Calculated properties

Fr8Hg2As3P in Pm / PBEsol (remark: doubtful: the cell isn't fully relaxed) / formation energy from the elements: -0.36 eV/atom
ordered Hf<sub>0.8</sub>Ti<sub>0.2</sub>S<sub>0.8</sub>Se<sub>1.2</sub> in P3m1, neutral vacancy on the Hf sublattice (site 4 of 4), 45-atom supercell, referenced to the pure elements / rVV10 / energy of formation: 6.80 eV
Ir2Te3 in Pbcn / r2SCAN-L (remark: doubtful: it includes the strain energy of another functional's geometry) / formation energy from the elements: -0.23 eV/atom
Al<sub>2</sub>O<sub>3</sub> in C2/c, (010) surface plane, d<sub>slab</sub> = 8.6 Å / HSEsol / computed E<sub>g</sub>^dir: 5.223 eV; vs observed: bulk Al2O3 (R-3c): band gap 8.8 eV
Ba<sub>3</sub>Au<sub>2</sub>Zn<sub>2</sub>P<sub>4</sub> in P-3m1, neutral vacancy on the Ba sublattice (next to 6 Au and 6 P), 33-atom supercell, referenced to the pure elements / PBEsol / energy of formation: 3.29 eV
MnRhSb in F-43m, (110) surface plane, d<sub>slab</sub> = 6.4 Å / WC (remark: doubtful: it includes the strain energy of another functional's geometry) / surface formation energy: 1.44 J/m2
Fe3PtN in Pm-3m, C substituting for N, 25% C / r2SCAN / electronic DOS in a window of about ±0.4 eV centered on the Fermi energy: 0.686 states/eV per atom / degree of spin polarisation around E<sub>F</sub>: -71.78 % / net spin magnetic moment per cell: 35.49 μ_B / maximum spin magnetic moment on a single atom: 2.811 μ_B
SrAgCu<sub>2</sub>Sb<sub>2</sub> in P-3m1, Ga-for-Sb substitution, on 1 of 8 sublattice sites / HSE06 / substitution energy E<sub>sub</sub>: 0.59 eV